| Formula | Space group | Case | Functional | Remark | Result | measured |
|---|---|---|---|---|---|---|
| La3 S1 Te2 | P-3m1, #164 | neutral interstitial La, 24-atom supercell | rev-vdW-DF2 | - | density of states within about 0.4 eV of the Fermi energy 0.645 states/eV per atom | - |
| Au1 Ba2 N1 | R-3m, #166 | (11-20) face, 6.0 Å thick film | MACE-MPA-0+D3(BJ) (machine-learned potential) | - | surface formation energy 0.6 J m⁻² | - |
| Cd1 Pb2 Se4 Sn1 | R-3m, #166 | neutral Cu at an interstitial site, pure-element reservoirs, 32-atom supercell | HSE06 | doubtful: it includes the strain energy of another functional's geometry | formation energy 1.0 eV | - |
| Fe1 Ir4 Zn1 | - | film, in (110) orientation,, ~8 Å thick, outermost Fe replaced by Mn | r2SCAN | - | density of states within about 0.2 eV of the Fermi energy 1.000 states/eV per atom; spin polarization near the Fermi level 2.98 %; largest local spin magnetic moment μ_spin 3.998 μB | - |
| Ge1 K1 La1 S4 | P2_1, #4 | neutral interstitial S, 28-atom supercell | r2SCAN | - | greatest distance moved by any host atom 0.771 angstrom | - |
| WP2 | Cmc21 | Mg substituting for W, 1 in 12 | r2SCAN | - | lattice parameter a 3.200 angstrom; unit-cell edge length b 11.23 angstrom; c-axis length 4.998 angstrom; mean dopant-site bond length (CN = 7) 2.587 angstrom; volume change per atom 1.233 % | - |
| NaFeO6I | P312 | (11-20) surface, 5.0 Å film | HSE06 | - | electron affinity 5.1 eV | - |
| Ga2 Ti1 Zr2 | P4/mbm, #127 | - | r2SCAN | - | net magnetic moment μ 0.4 μB per atom | - |
| Cs2NaMnH6 | P-3m1 | - | PBEsol | - | minimum optical phonon frequency ω_min at the Γ point (imaginary modes negative) 46.42 cm-1 | - |
| As1 Cu3 S4 | P-43m, #215 | - | OFR2 | - | density of states within about 0.4 eV of the Fermi energy 0.392 states/eV per atom | - |
| Pb1 Se6 Sn5 | C2/m, #12 | (010) face, 19.0 Å thick film | PBEsol | - | theoretical band-gap energy 0.0 eV | - |
| VBiO3 | Pnma | (100) surface, 8.4 Å film | PBEsol+DMFT | - | maximum PM-phase persistent d-shell moment 1.960 μB; largest instantaneous d-electron local moment 2.159 μB | - |
| Cu1 Mn1 Se3 Sr1 | P2_1/m, #11 | (010) face, 7.8 Å thick film | PBEsol+DMFT | - | maximum PM-phase persistent d-shell moment 3.790 μB; largest instantaneous d-electron local moment 3.927 μB | - |
| Ir1 La2 Ni3 Sn4 | C222, #21 | Pb on the Sn site (site 2 of 3), substituted fraction x = 1/12 | optB88-vdW | - | density of states within about 0.4 eV of the Fermi energy 0.666 states/eV per atom | - |
| C1 N2 Na2 | C2/m, #12 | (010) face, 9.9 Å thick film | r2SCAN | - | IP 4.6 eV | - |
| Ge2 Mg1 Ru2 | I4/mmm, #139 | Mn on the Mg site, substituted fraction x = 1/5 | r2SCAN | - | substitutional energy 0.8 eV | - |
| As1 Li3 | P6_3/mmc, #194 | (0001) face, 7.8 Å thick film | PBEsol | - | avg. NN distance r_NN 2.515 angstrom; height difference between the highest and lowest nuclei in the film 6.236 angstrom; minimum distance between any two atoms 2.509 angstrom | - |
| Cd1 S3 Zn2 | P31m, #157 | (10-10) face, 5.8 Å thick film | SG4 | - | IP 5.9 eV | - |
| O5 Sc2 Zn2 | P-3m1, #164 | neutral O vacancy (next to 3 Sc and 3 Zn), 36-atom supercell | LDA | - | theoretical maximum gap around the Fermi energy 1.566 eV; theoretical gap between the highest occupied and lowest unoccupied levels 1.566 eV | - |
| Sb2AsS2 | C2/m | - | rev-vdW-DF2 | - | volume per atom 24 Å3/atom | volume = 24.04 Å³/atom (diffraction) |
| In2 Se4 Zn1 | P-42m, #111 | - | PET-OMat-S (machine-learned potential) | - | stiffness matrix element C44 26.22 GPa; Poisson's ratio (Voigt–Reuss–Hill average) 0.274; polycrystalline longitudinal elastic wave velocity v_l 3.378 km s⁻¹; transverse sound velocity v_t of the polycrystalline aggregate 1.886 km s⁻¹; Θ_D (elastic) 205.0 K | - |
| Al1 N1 Ti2 | R3m, #160 | neutral interstitial Al, pure-element reservoirs, 28-atom supercell | SevenNet-l3i5 (machine-learned potential) | doubtful: the cell, or its vacuum, may be too small for this result | formation energy 1.3 eV | - |
| NbMo2 | P-3m1 | - | PBEsol | - | compression modulus 247 GPa | - |
| Cl6 Mn1 Na2 Pb1 | R3, #146 | Cr on the Mn site, substituted fraction x = 1/4 | HSE06 | - | total spin moment per cell 19 μB; largest local spin magnetic moment μ_spin 4.575 μB | - |